[SevenNet-l3i5 (machine-learned potential)] Ag2AlGaAs2I2 (C2): mean atomic volume = 29.5 Å^3/atom
[MACE-MPA-0 (machine-learned potential)] Hf2SiGeO8 (Fmm2): mean atomic volume = 25.2 Å^3/atom
[GGA-PBEsol] NiAl2 (P-3m1): mean atomic volume = 13.5 Å^3/atom
[revPBE+D3(BJ)] In2CS (R3m): mean atomic volume = 20.8 Å^3/atom
[r²SCAN] ordered Ge1.5Si1.5N4 (Pm): mean atomic volume = 11.3 Å^3/atom
[GGA-PBE] Co2NiFe (P4/mmm): mean atomic volume = 11.1 Å^3/atom
[r²SCAN] SiGeN2O (Cc): mean atomic volume = 12.8 Å^3/atom
[PET-OMat-S (machine-learned potential)] ZnSnAsP (Cc): mean atomic volume = 24.7 Å^3/atom
[r²SCAN] Mg2SnZrO6 (I4/m): mean atomic volume = 12.1 Å^3/atom
[MACE-MPA-0 (machine-learned potential)] Co2FeSi (Fm-3m): mean atomic volume = 11.1 Å^3/atom
[rVV10] Ge4STeSe2 (Pm): mean atomic volume = 25.8 Å^3/atom
[CHGNet 0.3.0 (machine-learned potential)] Sr2MgWO6 (I4/m): mean atomic volume = 12.9 Å^3/atom
[PET-OMat-S+D3(BJ) (machine-learned potential)] Bi2Sb2S3Te3 (Cm): mean atomic volume = 28.8 Å^3/atom
[GGA-PBE] Mg3Cd3Te5S (P31m): mean atomic volume = 33.2 Å^3/atom
[DFT-LDA] MgCuO2 (I41/amd): mean atomic volume = 9.1 Å^3/atom
[PET-OMat-S (machine-learned potential)] ordered Sn0.5Ge0.5Te (Cm): mean atomic volume = 30.8 Å^3/atom
[PET-MAD-S 1.6 (machine-learned potential)] HfGeSi4N8 (P1): mean atomic volume = 10.7 Å^3/atom
[GGA-PBE] dhcp Al: mean atomic volume = 16.5 Å^3/atom; vs experiment: Al (Fm-3m): volume 16.60 Å³/atom (diffraction)
[GGA-PBE] RbK3Se2Br12 (P-4m2): mean atomic volume = 34.3 Å^3/atom
[GGA-PBEsol] zinc blende ScN: mean atomic volume = 14.2 Å^3/atom; vs experiment: ScN (Fm-3m): volume 10.94 Å³/atom (diffraction)
[GGA-PBE] In3AlGa2N6 (C2/m): mean atomic volume = 11.2 Å^3/atom
[GGA-PBEsol] wurtzite GaP (P63mc): mean atomic volume = 20.1 Å^3/atom; vs experiment: GaP (F-43m): volume 20.24 Å³/atom (diffraction)
[rev-vdW-DF2] MgZnI4 (P2/m): mean atomic volume = 33.1 Å^3/atom
[GGA-PBEsol] ordered In0.75Al0.25P (I-42m): mean atomic volume = 24.0 Å^3/atom
[GGA-PBE] ordered Zn0.5Cd0.5Te (P-4m2): mean atomic volume = 32.5 Å^3/atom
[GGA-PBEsol] PbGeSi (Cm): mean atomic volume = 26.9 Å^3/atom
[PET-OMat-S (machine-learned potential)] Nb6PbSi (Pm-3): mean atomic volume = 18.2 Å^3/atom
[DFT-LDA] Y2InGaO6 (R3): mean atomic volume = 12.4 Å^3/atom
[DFT-LDA] Y2InN3 (Pmmm): mean atomic volume = 13.5 Å^3/atom
[GGA-PBEsol] HfTa2W3C6 (Pm): mean atomic volume = 10.8 Å^3/atom
[DFT-LDA] Cu2MnSnS4 (Fmm2): mean atomic volume = 19.1 Å^3/atom
[PET-OMat-S (machine-learned potential)] TaNb2CN2 (Immm): mean atomic volume = 11.2 Å^3/atom